First-principles data

SrCuP (P-6m2, No. 187), (11-20) surface, d_slab = 10.1 Å / GGA-PBEsol / ionization potential (IP): 3.2 eV
LaHf2Pd9 (P4/mmm, No. 123), Au atom occupying a Pd lattice site (site 1 of 4), on 1 of 18 sublattice sites / OFR2 / electronic DOS in a window of about ±0.4 eV centered on the Fermi energy: 0.113 states/eV per atom
Ba2HfOS3 (Immm, No. 71), (010) surface, d_slab = 5.0 Å / HSEsol / E_vac − E_CBM: 1.8 eV
Li2CdSiS4 (I-4, No. 82) / GGA-PBEsol / elastic Debye temperature θD: 301.3 K
Ni3In (P63/mmc), Pb substituting for In, 1 in 6 / r²SCAN+rVV10 / substitution energy: 0.9 eV
Pt9AlSn2 (P4/mmm, No. 123) / GGA-PBEsol / electronic DOS in a window of about ±0.4 eV centered on the Fermi energy: 0.405 states/eV per atom
LiReO3 (R3c), (11-20) surface, 7.6 Å film / GGA-PBEsol / surface formation energy: 1.3 J m-2
Li2PtO3 (C2/m), Pb substituting for Li (site 1 of 3), 1 in 12 / HSE / theoretical widest DOS gap near the Fermi level EF: 2.279 eV / theoretical E_LUMO − E_HOMO: 0.000 eV; vs experimental value: undoped Li2PtO3 (C2/m): band gap 2.3 eV (UV-visible reflectance)
Si4CGe3 (P-4m2, No. 115), neutral Si vacancy defect (next to 4 Ge), pure-element reservoirs, 64-atom supercell / HSE (remark: doubtful: it includes the strain energy of another functional's geometry) / defect formation energy: 1.5 eV
LaSAt (R-3m, No. 166), As atom occupying a S lattice site, on 1 of 8 sublattice sites / rVV10 / net μ_spin per cell: 1 μB / maximum local spin moment: 0.410 μB
Cd8MgSnS2Te4Se4 (P2/m, No. 10) / PET-OMat-S (machine-learned potential) (remark: doubtful: the cell and its end members may not have kept one structure) / ΔH_mix relative to Cd4SnSTe2Se2 (C2/m) and Cd4MgSTe2Se2 (C2/m): 1.586 meV/atom
SnPt4Se10 (P-3m1, No. 164) / rev-vdW-DF2 / electronic DOS in a window of about ±0.4 eV centered on the Fermi energy: 0.206 states/eV per atom